compound  space group  case  theory  remark  result  experiment
Sc₂Mn₃Fe  P6₃/mmc, No. 194  -  WC  -  theoretical energy band gap 0.00 eV  -
Li₃GaTe₄  I4̄2m, No. 121  -  DFT (PBEsol)  -  density of states within about 0.2 eV of the Fermi energy 0.423 states/eV per atom  -
Mg₂MnIBr₅  Cm, No. 8  AFM stacking of FM (001) layers  MS0  doubtful: it includes the strain energy of another functional's geometry  E − E_FM (FM-initialized reference) -3.44 meV per Mn atom  -
BaZnCdGa₂  Imm2, No. 44  using the BaZnInGa₂ cell parameters  hybrid DFT (HSE06)  -  density of states within about 0.2 eV of the Fermi energy 0.359 states/eV per atom; arithmetic mean of the Voigt and Reuss shear moduli 31.73 GPa; polycrystalline Young's modulus (Hill) 76.80 GPa; polycrystalline Poisson's ratio ν (Hill average) 0.210; longitudinal wave velocity of the polycrystalline aggregate 3.717 km/s; transverse elastic wave velocity in the polycrystal 2.252 km/s  -
Ta₂MoWSi₂C₆  Cm, No. 8  biaxially strained by -1.2% in the (001) plane  hybrid DFT (HSE06)  -  volume per atom 12.1 Å³ per atom  -
HgCd3S4  R3m  on the lattice of HgZn3S4  hybrid DFT (HSE06)  -  theoretical direct gap E_g,dir 1.891 eV  -
copper(II) sulfide (CuS)  P6₃mc, No. 186  -  hybrid DFT (HSE06)  doubtful: it includes the strain energy of another functional's geometry  total energy with respect to the C2/m structure 39.18 meV per atom  -
CdZn₄Se₃Te₂  Cm, No. 8  +1.6% biaxial (001) strain at constant perpendicular cell length  DFT (LDA)  -  average electron effective mass 0.05 m0  -
ZrSeTe  I2₁2₁2₁, No. 24  [010] axis strained uniaxially by +1%  hybrid DFT (HSE06)  -  theoretical direct gap E_g,dir 2.152 eV; median optical excitation energy 4.677 eV; energy difference ΔE with respect to the unstrained lattice 0.116 meV per atom; uniaxial stress (+ tensile, − compressive) 0.121 GPa  -
ZrTiVN₃  P3̄m1, No. 164  P3̄m1-type order, 0% pairs of dissimilar atoms  optB86b-vdW  doubtful: it includes the strain energy of another functional's geometry  formation energy from the elements -1.66 eV/atom  -
WRuNiSi₃  R3m, No. 160  -  hybrid DFT (HSE06)  -  theoretical energy band gap 0.43 eV  -
AlGaP₂Te₄Se₄  P1, No. 1  +1% strain along [100], no Poisson relaxation  MACE-MPA-0 (machine-learned potential)  -  energy difference ΔE with respect to the unstrained lattice 0.368 meV per atom; uniaxial stress (+ tensile, − compressive) 0.370 GPa  -
TiBr2Cl  Amm2  +1% biaxial strain in the (100) plane  r2SCAN+D3(BJ)  -  volume per atom 27.2 Å³ per atom  -
Al₅PAs₃Sb  C222, No. 21  C2-type order, 40% pairs of dissimilar atoms  hybrid DFT (HSE06)  doubtful: a label or description may not fit the structure that was computed  theoretical energy band gap 1.62 eV  -
MoCoFe₂  P4/mmm, No. 123  -  DFT (PBEsol)  -  density ρ 9.818 g/cm^3; mean distance to the closest neighbouring atom 2.516 Å; lattice parameter a 3.562 Å; unit-cell edge length c 3.554 Å; avg. NN distance at the Fe site (12 neighbors) 2.517 Å  -
Mn₂FePtNi₈  Cm, No. 8  biaxially strained by +0.8% in the (100) plane  DFT (PBEsol)  -  lattice parameter a 8.663 Å; lattice constant b 5.071 Å; unit-cell edge length c 6.196 Å; density ρ 10.13 g/cm^3; mean distance to the closest neighbouring atom 2.479 Å; minimum first-shell coordination distance d_min of Pt 2.503 Å  -
Mg2Al2S3Te2  P-3m1  -  DFT (LDA)  -  directionally averaged hole effective mass (harmonic mean) 0.336 m0  -
Na2VS2F  C2/m  at 16 GPa  hybrid DFT (HSE06)  doubtful: it relaxed to a cell whose proportions differ from the given one's by over 8%  net spin moment 0.00 Bohr magnetons per atom  -
BaSbAs₂  C2/m, No. 12  sheared by +4.5% between the [010] and [100] axes  DFT (r2SCAN)  -  theoretical energy band gap 0.00 eV  -
PtPd₄Zn₅  P4/mmm, No. 123  -  MN15-L  -  theoretical energy band gap 0.00 eV  -
BaPb₂P₂O₈  R3m, No. 160  -  hybrid DFT (HSE06)  -  density ρ 6.632 g/cm^3; mean distance to the closest neighbouring atom 1.749 Å; lattice parameter a 5.546 Å; unit-cell edge length c 20.92 Å; avg. NN distance at the P site (4 neighbors) 1.540 Å  -
lead molybdate (PbMoO₄)  I4₁/amd, No. 141  using the BaMoO₄ cell parameters  r2SCAN-L  -  average electron effective mass 1.01 m0  -
Ag7AuGa2Sb  Cm  -  DFT (r2SCAN)  -  formation energy from the elements 0.02 eV/atom  -
Ti₃VC₂P₂  P6̄m2, No. 187  P6̄m2-type order, 20% pairs of dissimilar atoms  DFT (r2SCAN)  -  volume per atom 12.2 Å³ per atom  -
ZrCoGe  Pnma  +1% uniaxial strain along [010]  DFT (r2SCAN)  -  distance from zirconium to the furthest atom in its first coordination sphere 3.500 Å; strain averaged over the two transverse directions -0.313 %  -
ZrNH  P4₂/mmc, No. 131  -  DFT (LDA)  -  density of states within about 0.4 eV of the Fermi energy 0.121 states/eV per atom  -
Ga₄Te₂SeS  Pm, No. 6  [010] axis strained uniaxially by +2%  HSE06+D3  -  energy difference ΔE with respect to the unstrained lattice 2.624 meV per atom; uniaxial stress (+ tensile, − compressive) 1.482 GPa  -
Cu₃Nb₂S₈  P3̄m1, No. 164  using the Pd₃Nb₂S₈ cell parameters  r2SCAN+D3(BJ)  -  net spin moment 0.23 Bohr magnetons per atom  -
Ni₅Cu₇  P3m1, No. 156  biaxially strained by +2.4% in the (0001) plane  DFT (PBEsol)  -  lattice parameter a 2.543 Å; unit-cell edge length c 24.12 Å; density ρ 9.076 g/cm^3; mean distance to the closest neighbouring atom 2.473 Å; minimum first-shell coordination distance d_min of Ni 2.428 Å; distance from nickel to the furthest atom in its first coordination sphere 2.543 Å  -
KNi₂Se₂  I4/mmm, No. 139  -  DFT (PBEsol)  -  volume per atom 19.2 Å³ per atom  volume 20.49 Å³/atom (300 K, diffraction)
Y₃PtAg₂  P4/mmm, No. 123  -  DFT (r2SCAN)  -  bulk modulus B_0 84 GPa  -
TaTi₂S₂Se₄  Cm, No. 8  biaxially strained by -1% in the (001) plane  r2SCAN+rVV10+SOC  -  theoretical energy band gap 0.00 eV  -